First-principles data

[PBE] orthorhombic InGaAlAs₃ (Imm2) (remark: doubtful: the gap is so narrow that the bands may be inverted): mean electron effective mass = 0.02 electron masses
[PW91] hexagonal TiS (P6̄m2) (remark: doubtful: it includes the strain energy of another functional's geometry): formation energy = -1.51 eV per atom [measured: TiS (NiAs type, P63/mmc): formation enthalpy -271.96 kJ/mol (298 K)]
[PBE] FeCoB (Cm): density of states within about 0.4 eV of the Fermi level = 0.810 states/eV per atom, spin polarisation near the Fermi level = -32.53 %, largest spin moment on one atom = 1.990 μB
[PBE] tetragonal NbCo₂P (I4₁/amd): lattice constant a = 3.542 Å, lattice constant c = 31.84 Å
[PET-MAD-S 1.6 (machine-learned potential)] C15 YAl₂: lowest optical phonon at the zone centre (negative if imaginary) = 143.5 cm⁻¹
[r²SCAN] orthorhombic NaCoF₄ (Pbcn): net magnetic moment = 0.00 μB per atom
[PBEsol] orthorhombic ordered Hf₀.₅Zr₀.₅O₂ (Cmmm), at 8 GPa (remark: without LO-TO splitting): highest zone-center phonon frequency = 825 cm⁻¹
[r²SCAN] rhombohedral Ni₃Au₃Sn₂ (R3̄m), biaxial ε∥ = +1.5%, (112̄0) plane: volume = 16.3 Å³ per atom
[PBE] tetragonal Rb₅Sr₂As₃ (I4/mmm): formation energy = -0.54 eV per atom
[PBEsol] tetragonal RuCoAl₂ (P4/mmm), at 6 GPa: lowest optical phonon at the zone centre (negative if imaginary) = 192.7 cm⁻¹
[PBE] trigonal ordered Mg₀.₂₅Zn₀.₇₅S (P3m1), uniaxial [0001] strain of -2.4%: theoretical smallest direct gap = 2.425 eV [measured: Mg0.25Zn0.75S (alloy, P63mc): band gap 3.95 eV (film, 300 K, optical transmission)]
[SevenNet-l3i5 (machine-learned potential)] hexagonal SiO₂ (P6₃22): volume = 16.3 Å³ per atom [measured: SiO2 (P3221): volume 13.03 Å³/atom (diffraction)]
[PBE] orthorhombic ordered AlSe₀.₅S₀.₅ (Pmn2₁): theoretical band gap = 1.77 eV
[MACE-MPA-0 (machine-learned potential)] hP12-WB₂: shear modulus (Hill average) = 188.3 GPa, Young's modulus (Hill average) = 473.9 GPa, elastic constant C11 = 611.2 GPa, elastic constant C12 = 164.5 GPa, elastic constant C13 = 200.8 GPa, elastic constant C33 = 587.6 GPa
[PBEsol] GaSe, 2D sheet, keeping the GaTe lattice: hole mass (harmonic mean over directions) = 2.234 m_e
[r²SCAN] Sc3AlN4 (P-43m), +1.5% uniaxial strain along [110], other dimensions held: mean distance to the nearest neighbour = 2.011 Å, shortest distance from Sc to its first shell of neighbours = 2.104 Å, longest distance from Sc to its first shell of neighbours = 2.120 Å
[GFN1-xTB (tight binding)] 4H-Ge (P63/mmc), started as P63/mmc: theoretical band gap = 0.00 eV
[r²SCAN] trigonal ordered GaTe₀.₇₅Se₀.₂₅ (P3m1): hole mass (harmonic mean over directions) = 0.254 m_e
[PBEsol] orthorhombic CsGeI₂Br (Pmmm), biaxial ε∥ = -1%, (001) plane: lattice constant a = 4.293 Å, lattice constant b = 5.362 Å, lattice constant c = 8.026 Å, density = 4.848 g/cm³, mean distance to the nearest neighbour = 3.058 Å, shortest distance from Cs to its first shell of neighbours = 3.935 Å
[PBEsol] monoclinic Ni₃In₂Bi₂ (C2/m), biaxial ε∥ = +2.4%, (010) plane: volume = 19.4 Å³ per atom
[LDA] tetragonal ordered CdSe₀.₂₅S₀.₇₅ (P4/mmm) (remark: doubtful): density of states within about 0.2 eV of the Fermi level = 0.125 states/eV per atom
[PBEsol] β-Sn3N4 (P63/m), -3% uniaxial strain along [0001]: volume = 16.3 Å³ per atom
[rev-vdW-DF2] monoclinic BiMnSe₃ (C2/m): largest spin moment on one atom = 2.792 μB
[PBE] wurtzite AlN (P6₃mc), biaxial ε∥ = +2%, (0001) plane: static dielectric constant = 9.2 [measured: unstrained AlN (hexagonal, P63mc): static permittivity 8.9 (at 1 MHz)]